BiClF8 (P-1): theory against experiment

Volume: calculated: r²SCAN+rVV10 14.43 Å³/atom; HSE06+D3 15.86 Å³/atom | measured: 15.43 Å³/atom (diffraction)